- Co2NiSi6 (P-3m1): GGA-PBE V/N 12.9 Å³/atom
- 4H-SnS2, freestanding sheet, 2 layers: PBEsol+D3 VBM depth below vacuum 7.01 eV; vs lab value: SnS2 (P-3m1): ionisation energy 6.44 eV (single crystal, 300 K, slight surface contamination, possible band bending, XPS)
- VSSe (P6_3mc), freestanding sheet, 4 layers: PBE+D3(BJ) mean distance to the closest neighbouring atom 2.391 angstrom, vertical distance between the top and bottom atoms 21.10 angstrom, average interlayer spacing 6.001 angstrom
- SbPO5 (C2/c): HSE06@PBE theoretical VBM–CBM gap 4.34 eV
- Li4Mg3Hg (Im-3m): r²SCAN formation energy from the elements -0.14 eV atom⁻¹
- MgSnI4Br2, freestanding sheet: LAK electron affinity 5.08 eV
- TaNbP4 (Cm), neutral N interstitial defect (N_i), 36-atom cell, from the pure elements: GGA-PBE (remark: doubtful: it includes the strain energy of another functional's geometry) defect formation energy 2.43 eV
- TaNbC2 (C2/m), (010) slab, 7.9 Å film: r²SCAN E_surf 3.36 J/m2
- Al4As3Sb (P3m1), neutral Al monovacancy (V_Al) (site 1 of 4), 32-atom cell, from the pure elements: MACE-MPA-0+D3(BJ) (machine-learned potential) defect formation energy 3.56 eV
- MgSnN2 (R3m), (11-20) surface, 3.4 Å film: SevenNet-l3i5 (machine-learned potential) E_surf 1.09 J/m2
- chalcopyrite CuInSe2, (110) slab, 10.2 Å film: revPBE+D3 VBM depth below vacuum 4.87 eV; vs lab value: CuInSe2 (I-42d): ionisation energy 5.65 eV (single crystal, (011) face, photoelectron spectroscopy)
- 4H-Ag (P63/mmc), (0001) surface, 7.1 Å film: LDA E_surf 1.13 J/m2; vs lab value: Ag (Fm-3m): mean surface energy 1.14 J/m²
- SnGeS4, freestanding sheet: PBE+D3(BJ) electron affinity 5.71 eV
- C54 TiSi2 (Fddd), W substituting for Ti, 1 in 12: GGA-PBEsol DOS near EF (about ±0.4 eV) 0.320 states/eV per atom
- Li2TaNbO6 (R-3), (11-20) slab, 10.3 Å film: HSE06@PBE electron affinity 3.13 eV
- YSc3O6 (R3), neutral Sc monovacancy (V_Sc) (site 3 of 3), 40-atom cell, from the pure elements: GGA-PBEsol (remark: doubtful: it includes the strain energy of another functional's geometry) defect formation energy 13.22 eV
- Mo, (110) slab, about 9 Å thick, with W for the outermost Mo: r²SCAN DOS near EF (about ±0.2 eV) 0.696 states/eV per atom
- CdHgSTe (P3m1), (11-20) surface, 6.6 Å film: HSE electron affinity 3.90 eV
- MoN (P6_3/mmc), Bi incorporated on the Mo sublattice (Bi_Mo) (site 2 of 2), 1 in 16: GGA-PBE energy of substitution 5.18 eV
- K5Cl3Br2 (C2/m), (100) slab, 6.6 Å film: GGA-PBE electron affinity 2.11 eV
- Ti5RuAl10 (P4mm): r²SCAN length of lattice vector a 3.894 angstrom, lattice constant c 16.30 angstrom
- In3AlGa2P3As3 (P31m), (10-10) slab, 12.3 Å film: GGA-PBEsol (remark: doubtful: it includes the strain energy of another functional's geometry) E_surf 0.46 J/m2
- TaNbGa6 (C2/m), neutral Ga monovacancy (V_Ga) (next to 8 Ga, 3 Nb and 1 Ta), 24-atom cell: GGA-PBE DOS near EF (about ±0.4 eV) 0.318 states/eV per atom
- Zn2CdHgSe4 (P-42m): GGA-PBEsol S-wave velocity of the polycrystalline material 1.677 km s⁻¹, Debye temperature derived from elastic moduli 192.4 K
- L12 Pt3Fe: GGA-PBEsol (remark: not the ground state; doubtful) DOS near EF (about ±0.4 eV) 1.022 states/eV per atom, spin polarisation near the Fermi level -33.84 %
- HfFe2 (Fd-3m), Zr incorporated on the Hf sublattice (Zr_Hf), 1 in 8: GGA-PBEsol length of lattice vector a 6.889 angstrom, ⟨d⟩ from the doped site to its 16 NNs 2.894 angstrom, ΔV/V (per-atom volumes) 0.184 %
- C, freestanding sheet: GGA-PBE electron work function 4.25 eV
- Mo3S4SeTe (Cm), sheet, 1 layer: r²SCAN+D3(BJ) cleaving energy 0.44 J/m2
- Mg8SiGe3 (Pm-3m): PBE+D3 (remark: doubtful: the gap is so narrow that the bands may be crossed or inverted) theoretical VBM–CBM gap 0.11 eV
- rhombohedral Sb2Se3: r²SCAN+D4 formation energy from the elements -0.27 eV atom⁻¹; vs lab value: Sb2Se3 (Pnma): formation enthalpy -127.7 kJ/mol, or -0.2647 eV/atom (298 K)
- Nb2Mo3 (C2/m): SevenNet-0 (machine-learned potential) formation energy from the elements -0.17 eV atom⁻¹
- gray selenium (Se), P substitutional (P_Se), 3.7% P: PBE+D3(BJ) length of lattice vector a 4.053 angstrom, lattice constant c 5.056 angstrom, ⟨d⟩ from the doped site to its 2 NNs 2.324 angstrom, ΔV/V (per-atom volumes) -1.197 %